| Compound | Symmetry | System | Functional | Remark | Result | experiment |
|---|---|---|---|---|---|---|
| orthorhombic Rh₂InSi | Pmmn | - | DFT (r2SCAN) | - | E_form -0.69 eV atom⁻¹ | - |
| trigonal Ac₃Th₆C₇ | P-3m1 | - | r²SCAN+rVV10 | - | E_form -0.31 eV atom⁻¹ | - |
| orthorhombic CeNiGa₂ | Cmcm | - | DFT (r2SCAN) | - | site magnetic moment (max.) 0.85 μB; Js 0.01 T; abs((N_↑ − N_↓)/(N_↑ + N_↓)) at EF 0.0 %; energy gain of the FM state over the most stable alternative spin configuration -4 meV per magnetic atom | - |
| monoclinic NaBH₃ | C2/m | - | PBE0 | - | magnetic moment per atom 0.00 μB per atom | - |
| cubic GdMg₃ | Fm-3m | H in an interstitial position (Hᵢ) | DFT (r2SCAN) | - | H–host binding energy for a single guest atom 0.15 eV; excess volume of the cell with one added H atom over the pristine cell 1.1 Å³; change in total magnetization of the cell upon insertion of one H atom 0.00 μB | - |
| inverse perovskite La₃InO(100) | - | - | DFT (PBE) | - | surface formation energy 0.83 J/m² | - |
| rhombohedral Zn₃TeO₆ | R-3 | - | DFT (r2SCAN) | - | cell volume per atom 11.2 Å^3/atom | Zn3TeO6 (C2/c): volume 11.32 Å³/atom (293 K, diffraction) |
| WS₂ doped to 10^20.6 cm⁻³ with tantalum and grown at 600 °C with the anion chemical potential a fraction 0.6 of the way from the anion-poor to the anion-rich limit | - | - | VASP (PBEsol with hybrid band edges) | - | log₁₀(p/cm⁻³) 20.60; thermodynamic supersaturation 0.280 eV | - |
| BeW2S7 | C2 | (100) surface | r²SCAN+rVV10 | - | surface formation energy 0.29 J/m² | - |
| monoclinic NdPO₄ | P2₁/c | - | a learned potential, on slabs that it relaxed and DFT didn't | - | average surface energy of the equilibrium crystal shape from slabs relaxed with a machine-learned potential rather than DFT 0.95 J/m²; fractional contribution of the dominant facet family to the Wulff surface area, using MLFF-relaxed rather than DFT-relaxed slabs 44 %; flatness of the equilibrium crystal shape from slabs relaxed with a machine-learning potential rather than DFT 1.03; elongation of the Wulff construction from slabs optimized with a machine learning interatomic potential but not with DFT 1.91; sphericity of the equilibrium crystal shape from slabs relaxed with a machine-learning potential rather than DFT 0.88 | - |
| rhombohedral RbGeCl₃ | R3c | - | r²SCAN+rVV10 | - | magnetic moment per atom 0.00 μB per atom | - |
| rhombohedral Ba₂SrPt₂ | R-3 | - | DFT (r2SCAN) | - | magnetic moment per atom 0.00 μB per atom | - |
| orthorhombic HfMoGe | Pnma | - | DFT (r2SCAN) | - | computed Eg 0.00 eV | - |
| trigonal Cs₃TlV₂O₆F₂ | P-3m1 | - | DFT (r2SCAN) | - | computed Eg 3.78 eV | - |
| BaMgSi | P4/nmm | - | DFT (PBE) | - | D_calc 3.70 g/cm3; ΔE vs. competing phases -87 meV per atom; cohesive energy of the solid 3.05 eV atom⁻¹; density of states at the Fermi level 0.10 per eV per atom | density 3.76 g/cm³ (anti-PbFCl type, from cell volume, X-ray) |
| MoSe₂ doped to 10^19.3 cm⁻³ with niobium and grown at 800 °C with the anion chemical potential a fraction 0.3 of the way from the anion-poor to the anion-rich limit | - | - | VASP (PBEsol) | in holes, at the solubility limit | log10 doping limit (cm⁻³) 20.92 | - |